HgZnCd₂S₂Se₂ (R3m), 1/1 SL
functional: Stillinger-Weber (force field)
shear modulus (VRH average): 32.82 GPa
Hill-averaged Young's modulus: 83.86 GPa
elastic constant C11: 109.9 GPa
elastic constant C12: 39.95 GPa
elastic constant C13: 37.92 GPa
elastic constant C33: 114.9 GPa

VSSe, isolated sheet, parallel-stacked bilayer, Se on top of V
functional: PBE+D3(BJ)
remark: doubtful
work function φ: 5.5 eV

HgFeSb₂ (P-3m1)
functional: PET-OMat-S (machine-learned potential)
shear modulus (VRH average): 23.93 GPa
Hill-averaged Young's modulus: 60.86 GPa
elastic constant C11: 82.88 GPa
elastic constant C12: 26.64 GPa
elastic constant C13: 24.97 GPa
elastic constant C33: 80.90 GPa

WSTe, isolated sheet, two monolayers stacked with a 180° twist, sulfur above tellurium
functional: LDA
remark: doubtful
E_vac − E_CBM: 3.3 eV

PbI2, sheet, two layers, parallel, I over a deeper I
functional: r²SCAN+D3(BJ)
ionisation energy: 6.6 eV

GaInSeTe, isolated sheet, parallel-stacked bilayer, Se on top of Te
functional: HSE06@PBE
calculated band gap: 1.8 eV

InSe, sheet
functional: LDA
calculated band gap: 1.7 eV

ZrNbCN (P4/mmm), 1 + 1 superlattice
functional: LDA
D(E) averaged from about 0.4 eV below to about 0.4 eV above E_F: 0.351 states/eV per atom

cubic perovskite ScLaO₃
functional: SevenNet-0 (machine-learned potential)
cell volume per atom: 14 A^3/atom
measured: ScLaO3 (Pnma): volume 13.31 Å³/atom (diffraction)

Cu (Fm-3m)
functional: RPBE
D(E) averaged from about 0.4 eV below to about 0.4 eV above E_F: 0.308 states/eV per atom
Drude plasma energy ħω_p averaged over directions: 8.861 eV
product of resistivity and electron mean free path, averaged over directions: 6.781 10⁻¹⁶ Ω m²
measured: plasma energy 9.3 eV (optical constants)

Ti₄LiNaO₆ (P-3m1), 1/1 SL
functional: SevenNet-l3i5 (machine-learned potential)
ΔE_f: -2.5 eV atom⁻¹

GaAlP₂ (P-4m2), 3/3 SL
functional: GFN1-xTB (tight binding)
B_0: 69 GPa

Li₃PSe₂S₂ (P-42m), 2/2 SL
functional: WC
remark: doubtful: it includes the strain energy of another functional's geometry
ΔE_f: -0.8 eV atom⁻¹

diamond-cubic Ge
functional: GGA-PBEsol
cell volume per atom: 23 A^3/atom
measured: volume 22.63 Å³/atom (298 K, diffraction)

TiHfBC (Pmc2₁), 1/1 SL
functional: GGA-PBE
D(E) averaged from about 0.4 eV below to about 0.4 eV above E_F: 0.303 states/eV per atom

VScGe₂ (Pmn2₁)
functional: r²SCAN
remark: doubtful: it includes the strain energy of another functional's geometry
ΔE_f: -0.5 eV atom⁻¹

SbGaSe₂Te, isolated sheet, parallel-stacked bilayer, Se on top of Te
functional: PBEsol+D3
calculated band gap: 0.0 eV

BiSbSe₂Te, isolated sheet, two monolayers stacked with a 180° twist, selenium above tellurium
functional: PET-MAD-S 1.6+D3(BJ) (machine-learned potential)
interlayer binding energy E_b of the two sheets: 0.335 J m-2

HfSe2, sheet, two layers, parallel, Se over a deeper Se
functional: PBE+D3(BJ)
a: 3.726 angstrom
⟨d_NN⟩: 2.672 angstrom
thickness t measured between outermost atomic centres: 9.281 angstrom
distance between the centres of the two layers: 6.106 angstrom

CsAuTe (Pmma)
functional: PET-OMat-S (machine-learned potential)
remark: doubtful: it relaxed to a cell whose proportions differ from the given one's by over 8%
cell volume per atom: 43 A^3/atom
measured: volume 39.55 Å³/atom (diffraction)

C15 Zn₂Hf (Fd-3m)
functional: GGA-PBEsol
cell volume per atom: 16 A^3/atom
measured: volume 16.34 Å³/atom (diffraction)

ZnFeSb₂ (P-3m1)
functional: GGA-PBE
D(E) averaged from about 0.4 eV below to about 0.4 eV above E_F: 0.795 states/eV per atom
spin polarisation near the Fermi level: -46.02 %
maximum local spin moment: 1.015 μB

LiRbS (P4/nmm)
functional: PET-OMat-S (machine-learned potential)
cell volume per atom: 24 A^3/atom
measured: volume 23.67 Å³/atom (diffraction)

Ti₂LaKO₆ (P4/mmm)
functional: GGA-PBEsol
mass density: 5.208 g/cm³
⟨d_NN⟩: 2.092 angstrom
a: 3.887 angstrom
c: 7.804 angstrom
average distance between Ti and its 6 nearest neighbours: 1.954 angstrom